First-principles data

Q: What does PET-OMat-S (machine-learned potential) give for PtNiV₆ (Pm-3, #200) (constrained to the Ta₆NiPt lattice) (remark: without LO-TO splitting)?
A: The highest Γ-point phonon frequency is 148 1/cm.

Task: estimate the PET-MAD-S 1.6 (machine-learned potential) result for PbCdCu₂S₂Se₂ (C2, #5) (remark: without LO-TO splitting).
Answer: highest Γ-point phonon frequency 283 1/cm

Task: estimate the MACE-MPA-0+D3(BJ) (machine-learned potential) result for InYSe₃ (R3m, #160) (remark: without LO-TO splitting).
Answer: highest Γ-point phonon frequency 245 1/cm

Q: What does r2SCAN give for CdAg₂SiS₄ (Pmn2₁, #31) (+3.6% shear, axes [010] and [100]) (remark: without LO-TO splitting)?
A: The highest Γ-point phonon frequency is 519 1/cm.

Q: What does PET-OMat-S (machine-learned potential) give for Nb₃ZrC₄ (Pmmm, #47) (remark: without LO-TO splitting)?
A: The highest Γ-point phonon frequency is 625 1/cm.

Task: estimate the PBEsol result for A-type Y₂O₃ (P-3m1, #164) ((0001) biaxial strain, ε = +0.8%) (remark: without LO-TO splitting).
Answer: highest Γ-point phonon frequency 493 1/cm
When unstrained Y2O3 (Ia-3) is measured, the highest zone-centre phonon is 592 cm⁻¹ (powder, Raman).

Task: estimate the r2SCAN result for ordered CaCd₀.₅Zn₀.₅Se₂ (R3m, #160) (remark: without LO-TO splitting).
Answer: highest Γ-point phonon frequency 270 1/cm

Task: estimate the PBEsol result for B20 NiSi (P213) (remark: without LO-TO splitting).
Answer: highest Γ-point phonon frequency 383 1/cm
Experiment gives NiSi (Pnma) a highest zone-centre phonon of 398 cm⁻¹ (film, Raman scattering at room temperature).

Q: What does HSE06+D3(BJ) give for Hf₃Te₂ (I4/mmm, #139) (remark: without LO-TO splitting)?
A: The highest Γ-point phonon frequency is 180 1/cm.

Task: estimate the PBEsol result for In4NP2As (Pmm2) (remark: without LO-TO splitting).
Answer: highest Γ-point phonon frequency 393 1/cm

Task: estimate the PBEsol result for PtCa₂O₄ (Cmmm, #65) (remark: without LO-TO splitting).
Answer: highest Γ-point phonon frequency 538 1/cm

Q: What does PBEsol give for ScIn2GaN4 (C2/m) (+3% biaxial strain in the (010) plane) (remark: without LO-TO splitting)?
A: The highest Γ-point phonon frequency is 568 1/cm.